Formula & Space group & Case & Theory & Remark & Result & expt. \\
\hline
Mg4ZnIn5 & P4/mmm & (101) surface, 6.3 Å film & HSE06 hybrid DFT & doubtful: it includes the strain energy of another functional's geometry & surface energy 0.5 J/m² & - \\
delafossite CuGaO2 & R-3m & Nb substituting for Ga, 14.3% Nb & HISS & - & calculated widest DOS gap near the Fermi level E_F 1.779 eV; calculated E_LUMO − E_HOMO 1.511 eV & undoped CuGaO2 (R-3m): band gap 2.55 eV (powder, optical absorption) \\
Pt3CuAl2 & P4/mmm & (110) surface, 4.0 Å film & DFT (PBEsol) & doubtful & electronic DOS in a window of about ±0.2 eV centered on the Fermi energy 0.360 states/eV per atom & - \\
CaAl2O4 & P21/m, no. 11 & P substituting for O (P_{O}) (site 2 of 4), 3.12% P doping & GAM & - & net μ_spin per cell 1 Bohr magnetons; maximum spin magnetic moment on a single atom 0.328 Bohr magnetons & - \\